First-principles data

| Crystal | Space group | Case | observed | Functional | Remark | Result |
|---|---|---|---|---|---|---|
| zinc cyanamide | Cmc2_1, no. 36 | - | ZnCN2 (I-42d): volume = 13.16 Å³/atom (293 K, diffraction) | r2SCAN+rVV10 | - | atomic volume 12.8 A^3/atom |
| Ga3TiO6 | C2/m | - | - | r2SCAN+U | - | atomic volume 10.7 A^3/atom |
| CsBaAs | F-43m, no. 216 | (211) face | - | DFT-r2SCAN | may be polar | surface formation energy 0.32 J/m2 |
| K4Pt5I6Cl12 | P-1 | (001) surface | - | DFT-r2SCAN | - | surface formation energy 0.03 J/m2 |
| Ti2FeAl | Fm-3m | - | - | DFT-PBEsol | - | site magnetic moment (max.) 1.18 μ_B; magnetisation μ_0M 0.00 T; absolute DOS spin polarization at E_F 0.00 %; lowest energy among non-FM spin configurations, referenced to FM -9 meV per magnetic atom |
| NiCoV2O7 | Cc, no. 9 | - | - | r2SCAN+U | - | modulus of rigidity (G) 32 GPa; E 86 GPa |
| NiAl3Ge3 | P-3m1, no. 164 | - | - | DFT-PBEsol | - | atomic volume 19.0 A^3/atom |
| Li2Sc3AsS4 | R-3m | - | - | the RPA on formation and cohesion (on r2SCAN's orbitals) | - | atomisation energy per atom within the random phase approximation (RPA) 4.74 eV atom⁻¹ |
| CaAg4MgO4 | C222_1, no. 20 | - | - | a learned potential, harmonic, on a structure that the potential relaxed and DFT didn't | - | lowest Γ-point optical phonon frequency from a machine-learned potential (negative if imaginary) 52 cm-1; MLIP highest zone-center phonon frequency without the non-analytical correction 560 cm-1; MLIP-predicted frequency of the softest cell-doubling mode (negative for an unstable mode) 42 cm-1; imaginary soft-mode frequency from an ML potential (most negative value, 0 if none) 0 cm-1; MLIP maximum phonon frequency 616 cm-1; average vibrational frequency calculated with a machine-learned force field 267 cm-1 |
| zincblende magnesium telluride | - | (110) face | - | r2SCAN+rVV10 | - | surface formation energy 0.47 J/m2 |
| silicon diselenide | I-42d, no. 122 | - | - | r2SCAN+rVV10 | - | magnetic moment per atom 0.00 μB/atom |
| HfFeNi4 | F-43m, no. 216 | - | - | DFT-r2SCAN | - | formation energy -0.28 eV atom⁻¹ |